- bismuth selenoiodide in P6$_{3}$mc: vdW-DF-cx mean atomic volume 34.1 A^3/atom; vs measured: BiSeI (Pnma): volume 32.34 Å³/atom (293 K, diffraction)